tetragonal ZrBaN$_{2}$ [#129], at 4 GPa by DD-PBE0 -> theoretical electronic band gap 2.0 eV [experiment: ZrBaN2 (P4/nmm) at ambient pressure: band gap = 1.97 eV (polycrystal, optical absorption edge)]
tetragonal ordered CdS$_{0.5}$Te$_{0.5}$ [#115], +3.6% uniaxial strain along [100] by B3LYP -> theoretical electronic band gap 1.5 eV
InGa2P3 [C2/m] by HISS -> theoretical electronic band gap 1.5 eV
rhombohedral Ni$_{3}$PtO$_{6}$ [#146], +3% biaxial strain in the (0001) plane by AM05 (remark: doubtful: the gap is so narrow that the bands may be crossed or inverted) -> theoretical electronic band gap 0.1 eV